Calculated properties

TiMoN (titanium molybdenum nitride) [I4$_{1}$md, No. 109]; PBEsol; ρ(300 K) 96.9 micro-ohm cm
gamma-TiAl [P4/mmm], at 8 GPa; PBE; resistivity–mean free path product in the basal plane 7.649 10⁻¹⁶ Ω m²; ρ × λ parallel to the c axis 9.844 10⁻¹⁶ Ω m²
GaScN2 [R3m]; PBEsol; direction-averaged hole mass m$_{h}$ (harmonic mean) 0.833 m0
rock-salt LiCl; GW (G0W0 from PBE); calculated minimum vertical band gap 8.973 eV; vs experiment: band gap = 9.4 eV (NaCl structure)
As1 C1 Hf1 Zr1 [P4/mmm, No. 123]; r2SCAN (remark: without LO-TO splitting); maximum zone-center phonon frequency (no LO-TO splitting) 376 cm^-1
KSnP (potassium tin phosphide) [P6$_{3}$/mmc, No. 194]; PET-OMAD-S (machine-learned potential); E$_{form}$ -0.12 eV/atom
monoclinic ZrO$_{2}$ [P2$_{1}$/c, No. 14]; HSE06@PBE; calculated minimum vertical band gap 5.631 eV; vs experiment: smallest direct gap = 5.3 eV (monoclinic, electron energy loss spectroscopy)
WC-type HfS [P-6m2, No. 187]; PBEsol (remark: without LO-TO splitting); maximum zone-center phonon frequency (no LO-TO splitting) 324 cm^-1